Computed values

6H-ZnS (10-10) (P63mc, no. 186) (d_slab = 7.8 Å) was studied in PBE0@PBE, where its E_vac − E_CBM equals 3.52 eV. As measured, ZnS (cubic, F-43m) has an electron affinity of 3.9 eV (298 K).
A (0001) film of Y2O3 (about 10 Å thick, with Ga for the outermost Y) was studied in HSE06@PBE, where its E_vac − E_CBM equals 2.12 eV.
Within hybrid DFT (HSE06), AlP (0001) (R-3m, no. 166) (d_slab = 6.6 Å) is found to have an E_vac − E_CBM of 3.10 eV.
GeSiO4 (010) (Cmmm, no. 65) (d_slab = 9.3 Å) was studied in PBE0@PBE, where its E_vac − E_CBM equals 4.80 eV.
LiMgH3 (11-20) (R3c, no. 161) (d_slab = 9.9 Å) was studied in hybrid DFT (HSE06), where its E_vac − E_CBM equals 2.08 eV.
Within PBE+D3(BJ), a two-dimensional structure of Mo2S3Se (Cm, no. 8) (layer count 1) (remark: doubtful) is found to have an E_vac − E_CBM of 4.27 eV.
ZnSiN2 (11-20) (R3m, no. 160) (d_slab = 9.2 Å) was studied in HSE06@PBE, where its E_vac − E_CBM equals 3.81 eV.
Cd2AsI (11-20) (R3m, no. 160) (d_slab = 4.5 Å) was studied in DFT (PBEsol), where its E_vac − E_CBM equals 3.44 eV.
Within LAK, a slab model of the (110) surface of PbSe (~15 Å thick) is found to have an E_vac − E_CBM of 3.97 eV.
Within optB88-vdW, HfTiO4 (010) (P21/m, no. 11) (d_slab = 5.8 Å) is found to have an E_vac − E_CBM of 3.72 eV.
Within DFT (PBEsol), VNiSi (110) (F-43m, no. 216) (d_slab = 7.7 Å) is found to have an E_vac − E_CBM of 4.88 eV.
Within DFT (PBE), Cd2ZnTe3 (100) (I-4m2, no. 119) (d_slab = 6.8 Å) is found to have an E_vac − E_CBM of 3.75 eV.
Within DFT (PBEsol), the (100) surface of SnSi2Ge3 (I-4m2) (6.1 Å film, hydrogen-capped) is found to have an E_vac − E_CBM of 3.48 eV.
KLaC2O6 (010) (Cm, no. 8) (d_slab = 7.8 Å) was studied in DFT (PBEsol), where its E_vac − E_CBM equals 2.19 eV.
Cu2AsBr (11-20) (P3m1, no. 156) (d_slab = 7.1 Å) was studied in RPBE, where its E_vac − E_CBM equals 3.63 eV.
Neutral antisite Hf on the Ti sublattice in a sheet of HfTiS4 (calculated in a cell of 36 atoms) was studied in TPSS, where its E_vac − E_CBM equals 5.61 eV.
Sr2TiSnO6 (100) (I4/m, no. 87) (d_slab = 11.2 Å) was studied in DFT (PBEsol), where its E_vac − E_CBM equals 3.62 eV.
Ga3AsSb2 (100) (I-4m2, no. 119) (d_slab = 6.3 Å) was studied in hybrid DFT (HSE06), where its E_vac − E_CBM equals 4.50 eV.
Within WC, In substituting for Ir in a sheet of CoIrCl6 (1 in 4) is found to have an E_vac − E_CBM of 5.46 eV.
Within hybrid DFT (HSE06), Sn2SeTe (11-20) (R-3m, no. 166) (d_slab = 8.6 Å) is found to have an E_vac − E_CBM of 3.80 eV.
Within optB88-vdW, a two-dimensional structure of SnSb2Te4 (R-3m, no. 166) (2-layer) is found to have an E_vac − E_CBM of 4.54 eV.
Ge3Si (10-10) (P63mc, no. 186) (H-terminated 10.4 Å slab) was studied in PW91, where its E_vac − E_CBM equals 3.72 eV.
Within r²SCAN+SOC, GaAlN2 (110) (P4/mmm, no. 123) (d_slab = 8.3 Å) is found to have an E_vac − E_CBM of 2.96 eV.
Within DFT (PBEsol), hexagonal GaN (10-10) (d_slab = 5.5 Å) is found to have an E_vac − E_CBM of 3.87 eV. When it is measured, the electron affinity is 4.06 eV ((10-10) face, scanning tunnelling spectroscopy in vacuum).
A Mn-for-Sc substitution in a sheet of ScBiSb2Se6 (substituted fraction x = 1/4) was studied in DFT (r2SCAN) (remark: doubtful), where its E_vac − E_CBM equals 5.75 eV.
Within PBE+D3(BJ), the (001) surface of BaS2 (Cmcm) (15.0 Å film) is found to have an E_vac − E_CBM of 2.91 eV.
TiGeO4 (100) (Cmmm, no. 65) (d_slab = 6.4 Å) was studied in r²SCAN+rVV10, where its E_vac − E_CBM equals 4.91 eV.
Within PBE+D3(BJ), a two-dimensional structure of CdCl2-type CdBr2 (3-layer) is found to have an E_vac − E_CBM of 4.21 eV.
A slab model of the (001) surface of Sc2InN3 (around 10 Å thick, {110} surface in the parent cubic setting, substitutional Y on the outermost Sc sites) was studied in DFT (PBEsol), where its E_vac − E_CBM equals 2.33 eV.
Within hybrid DFT (HSE06), the neutral P vacancy (site 2 of 3) in a sheet of As4P3Br3 (calculated in a cell of 30 atoms) (remark: doubtful) is found to have an E_vac − E_CBM of 4.62 eV.
A two-dimensional structure of In2SeS (P-3m1, no. 164) (2-layer) was studied in PBE+D3(BJ), where its E_vac − E_CBM equals 4.76 eV.
The (10-10) surface of Sc2AlN3 (P-3m1) (10.8 Å film) was studied in DFT (r2SCAN), where its E_vac − E_CBM equals 2.86 eV.